Calculated properties

crystal	space group	case	theory	remark	result	measured
CoMgCr4O8	#216	-	DFT-PBEsol	not the ground state	magnetic moment 1.1 μB/atom	-
PbO	-	atomically thin sheet, +0.75% biaxial strain in its plane	r²SCAN+rVV10+SOC	-	energy relative to the unstrained cell 0.886 meV/atom; mean in-plane stress, positive in tension 0.485 N/m	-
ordered Sn0.5Ge0.5O2	#65	+0.5% uniaxial strain along [100]	CHGNet 0.3.0 (machine-learned potential)	-	volume 11 Å³/atom	-
Fe2PtNi	#65	-	DFT-PBEsol	-	magnetic moment 1.6 μB/atom	-
ordered Ge0.75Si0.25	#186	-2.4% biaxial strain in the (0001) plane	MACE-MPA-0 (machine-learned potential)	-	energy relative to the unstrained cell 14.69 meV/atom; mean in-plane stress, positive in tension -4.529 GPa	-
HfZrS4	-	sheet, +1% uniaxial strain in its plane, at right angles to a shortest lattice vector	DFT-PBE	-	lattice constant a 3.662 Å; lattice constant b 6.413 Å; mean distance to the nearest neighbour 2.561 Å; height between the outermost atoms 2.884 Å; shortest distance from Zr to its first shell of neighbours 2.572 Å; longest distance from Zr to its first shell of neighbours 2.586 Å	-
Cu2InGaO4	Imm2	-	SevenNet-0 (machine-learned potential)	-	lowest optical phonon at the zone centre (negative if imaginary) 32.53 cm⁻¹	-
Ti4CAs	I-4m2	-	SevenNet-l3i5 (machine-learned potential)	-	lowest optical phonon at the zone centre (negative if imaginary) -41.15 cm⁻¹	-
IrPtSi2	Pmn21	+1.5% shear strain between [010] and [100]	SevenNet-l3i5 (machine-learned potential)	-	energy relative to the unstrained cell -0.031 meV/atom; shear stress 0.039 GPa	-
anti-K2NiF4-type Sr4P2O	-	-	DFT-PBEsol	-	formation energy -1.6 eV/atom	-
hexagonal HfB2	-	-	DFT (r2SCAN)	without LO-TO splitting	highest zone-center phonon 820 cm-1	-
SnSTe	#160	-	DFT-PBE	-	formation energy 0.0 eV/atom	-
Y2Sc3N5	#71	-	DFT (r2SCAN)	-	calculated band gap 0.4 eV	-
CsPbBr2I	P4/mmm	+0.8% biaxial strain in the (100) plane	PET-OMat-S (machine-learned potential)	-	volume 47 Å³/atom	-
MoTaTe4	#187	+2% biaxial strain in the (0001) plane	rev-vdW-DF2	-	lattice constant a 3.678 Å; lattice constant c 13.71 Å; density 8.140 g/cm³; mean distance to the nearest neighbour 2.781 Å; shortest distance from Te to its first shell of neighbours 2.759 Å; longest distance from Te to its first shell of neighbours 2.803 Å	-
NbHf3O8	P2/m	+3% uniaxial strain along [010]	DFT (r2SCAN)	-	volume 12 Å³/atom	-
NaFeO2	#166	spins alternating (10-11) planes	DFT (LDA)	-	largest spin moment on one atom 0.943 μB; energy relative to the ferromagnetic start 44.97 meV per Fe atom	NaFeO2 (β, Pna21): ordered moment = 4.2 μB (for Fe, 290 K)
PbS	Pnma	on the lattice of SnS	DFT (LDA)	-	calculated band gap 0.0 eV	unstrained PbS (cubic, Fm-3m): band gap = 0.41 eV (298 K)
rock-salt NaF	-	at 3 GPa	r²SCAN+rVV10	-	calculated smallest direct gap 7.681 eV	NaF (NaCl structure, Fm-3m) at ambient pressure: band gap = 11.6 eV
ScInO3	R32	+1.6% uniaxial strain along [11-20], other dimensions held	DFT-PBEsol	-	energy relative to the unstrained cell 2.532 meV/atom; uniaxial stress, positive in tension 4.577 GPa	-
cubic perovskite BaTiO3	-	-1% biaxial strain in the (001) plane	DFT-PBE	-	volume 13 Å³/atom	unstrained BaTiO3 (Pm-3m): volume = 12.86 Å³/atom (diffraction)
V2WMoTe8	P3m1	+1% biaxial strain in the (0001) plane	rev-vdW-DF2	-	strain normal to the (0001) plane -0.788 %	-
CuMnO2	#2	at 3 GPa	DFT (r2SCAN)	-	hole mass (harmonic mean over directions) 2.066 m_e; largest spin moment on one atom 3.681 μB	CuMnO2 (triclinic, magnetically ordered, P-1) at ambient pressure: ordered moment = 3.05 μB (powder, for Mn, earlier neutron diffraction)
Sr2ZrPbO6	#38	-	DFT-PBEsol	-	volume 15 Å³/atom	-
ZnSnO3	#155	-	HSE06+D3(BJ)	-	calculated smallest direct gap 3.009 eV	ZnSnO3 (R-3): optical gap = 3.7 eV (at an unstated temperature, by optical absorption)
Ti2Ag	#139	-	AM05	-	density of states within about 0.2 eV of the Fermi level 0.686 states/eV per atom; mean Fermi velocity 3.284 10⁵ m/s	-
Ga2Al2AsSb3	#160	-2.25% uniaxial strain along [0001]	PET-OMat-S (machine-learned potential)	-	lowest optical phonon at the zone centre (negative if imaginary) 35.95 cm⁻¹	-
TaWMo2Se8	#187	-1.5% biaxial strain in the (11-20) plane, other dimensions held	DFT (LDA)	-	density of states within about 0.4 eV of the Fermi level 0.204 states/eV per atom	-
Zr2Pt3Se10	#164	-	PET-OMat-S (machine-learned potential)	doubtful: it includes the strain energy of another functional's geometry	formation energy -0.8 eV/atom	-
ordered Ni2Ge0.5Si0.5	#26	-0.8% biaxial strain in the (100) plane	DFT-PBEsol	-	lattice constant a 3.771 Å; lattice constant b 7.051 Å; lattice constant c 4.944 Å; density 8.475 g/cm³; mean distance to the nearest neighbour 2.317 Å; shortest distance from Si to its first shell of neighbours 2.270 Å	-
hcp Ru	#194	-1% biaxial strain in the (0001) plane	GFN1-xTB (tight binding)	-	lowest optical phonon at the zone centre (negative if imaginary) 159.5 cm⁻¹	-
CuO	#131	on the lattice of AgO	PET-OMAD-S (machine-learned potential)	without LO-TO splitting	highest zone-center phonon 336 cm-1	unstrained CuO (monoclinic (tenorite), C2/c): highest zone-centre phonon = 625 cm⁻¹ (powder, 300 K, Raman spectroscopy)